Computed values

zinc-blende cadmium(II) selenide (No. 216), under uniaxial strain of -2.4% in the [111] direction, other dimensions fixed / AM05 / energy relative to the unstrained cell: 4.221 meV/atom / uniaxial stress, positive in tension: -2.034 GPa
Al2Se2S (Cm), on the lattice of Ga2Se2S / RS-DDH / calculated smallest direct gap: 3.356 eV
NiIr$_{2}$Co$_{2}$ (No. 8) / r2SCAN+rVV10 (remark: doubtful: it includes the strain energy of another functional's geometry) / energy of mixing from Ir4Ni and Co4Ni in the I4/m structure: 31.54 meV/atom
ZrY$_{2}$P$_{3}$ (No. 139) / N12 / volume: 19.8 Å³ per atom
Zn$_{2}$Sn$_{2}$AsBiSb$_{2}$ (No. 5) / DFT-r2SCAN / mean distance from Sb to its 4 nearest neighbours: 2.734 Å / mean distance from Bi to its 4 nearest neighbours: 2.832 Å
K2LiOCl (P4/mmm) / DFT-r2SCAN / mean electron effective mass: 0.47 electron masses
NaBrF$_{2}$ (No. 194) / DFT-r2SCAN (remark: without LO-TO splitting) / highest zone-center phonon frequency: 519 cm⁻¹
RuFe$_{2}$Nb$_{9}$ (No. 12) / DFT-PBEsol / bulk modulus: 210 GPa
Al$_{6}$CuTi (No. 225) / PET-OMAD-S (machine-learned potential) / lowest optical phonon at the zone centre (negative if imaginary): 32.03 cm⁻¹
Zr$_{3}$MgO (No. 221) / MACE-MPA-0 (machine-learned potential) / volume: 18.5 Å³ per atom
rhombohedral barium bismuth oxide / M06-SX / volume: 16.6 Å³ per atom [observed: volume 16.52 Å³/atom (diffraction)]
LuAu2In2 (I4/mmm) / AM05 (remark: doubtful: it includes the strain energy of another functional's geometry) / formation energy: -0.37 eV per atom